At the SOGGA11 level, Mo2CrMn (Fm-3m) shows a mean atomic volume of 13.7 Å³/atom.
According to DFT (PBEsol), CsIrF6 (R-3m) (uniaxially strained by +0.75% along [0001]) has a mean atomic volume of 18.4 Å³/atom.
According to HSE06 hybrid DFT, Cr3Ge (P63/mmc) has a mean atomic volume of 12.0 Å³/atom.
At the r2SCAN meta-GGA level, NpP (Fm-3m) shows a mean atomic volume of 23.2 Å³/atom.
According to r2SCAN+rVV10, ZrTaNi4Te6 (Pm) has a mean atomic volume of 23.4 Å³/atom.
At the DFT-LDA level, SrLiAs (P63/mmc) shows a mean atomic volume of 22.3 Å³/atom. Measurements on SrLiAs (Pnma) find a volume of 23.13 Å³/atom (295 K, diffraction).
At the r2SCAN meta-GGA level, Ga4NP2As (P3m1) (P3m1 order with 40% unlike pairs) shows a mean atomic volume of 18.6 Å³/atom.
According to HSE06 hybrid DFT, Al4Te3O3 (Cm) has a mean atomic volume of 21.6 Å³/atom.
According to EAM (force field), MoPt4 (R-3m) has a mean atomic volume of 15.2 Å³/atom.
At the SevenNet-l3i5 (machine-learned potential) level, Ta5Nb (P-3m1) shows a mean atomic volume of 18.3 Å³/atom.
According to HSE06+D3, xenon (Im-3m) has a mean atomic volume of 73.1 Å³/atom.
According to MACE-MPA-0 (machine-learned potential), cesium trichlorocobaltate(II) (P63/mmc) has a mean atomic volume of 28.4 Å³/atom. Experimentally, CsCoCl3 (P63/mmc) has a volume of 27.09 Å³/atom (diffraction).